spinel V3O4, (001) in-plane biaxial strain of -1.2%
functional: AM05
calculated band gap: 0.00 eV

SnHfS4, nanosheet
functional: HSEsol
calculated band gap: 1.06 eV

PtTl4 (space group Im-3m)
functional: LAK
calculated band gap: 0.00 eV

corundum-type indium oxide (space group R-3c)
functional: DFT-PBEsol
calculated band gap: 0.87 eV
observed: band gap 3.0 eV (corundum type, approximate)

MoWSe4 (space group P-3m1), -1.5% axial strain along [11-20] at fixed cross-section
functional: DFT (LDA)
calculated band gap: 0.73 eV
observed: Mo0.5W0.5Se2 (monolayer, P63/mmc): optical gap 1.57 eV (monolayer, 300 K, photoluminescence)

body-centered cubic strontium
functional: DFT-PBE
calculated band gap: 0.00 eV
observed: Sr (Fm-3m): band gap 0 eV (a metal, no gap)

SiGe (space group P3m1), (11-20) in-plane biaxial strain of +1.5%
functional: GFN1-xTB (tight binding)
remark: doubtful: the gap is so narrow that the bands may be crossed or inverted
calculated band gap: 0.11 eV
observed: Si0.5Ge0.5 (alloy, amorphous): optical gap 1.43 eV (film, hydrogenated a-Si,Ge:H, about 50 at.% Ge, magnetron sputtered, Tauc plot)

normal spinel magnesium orthostannate
functional: HSE03
calculated band gap: 3.44 eV

GeSi3 (space group P-4m2), ε_biax = +2% in the (100) plane, all other strains zero
functional: GW (G0W0 from PBE)
calculated band gap: 0.79 eV

gallium phosphide (GaP), at the lattice parameters of InP
functional: hybrid DFT (HSE06)
calculated band gap: 0.49 eV
observed: unstrained GaP (cubic, F-43m): band gap 2.26 eV (300 K)

Ge2SiN4 (space group P21/m), (001) in-plane biaxial strain of +2.4%
functional: DFT (LDA)
calculated band gap: 2.72 eV

Sn2AuCo5 (space group Amm2)
functional: revTPSS
calculated band gap: 0.00 eV

In5Ga3Se8 (space group C2), on the lattice of In5Ga3Te8
functional: HSE06@PBE
calculated band gap: 1.21 eV

cadmium telluride (CdTe)
functional: B3LYP
calculated band gap: 1.54 eV
observed: band gap 1.45 eV (cubic)

In2Ga2SSe3 (space group P3m1), -3% biaxial strain in the (0001) plane
functional: GW (G0W0 from PBE)
calculated band gap: 1.86 eV

TiCdPAs (space group R3m)
functional: hybrid DFT (HSE06)
calculated band gap: 1.12 eV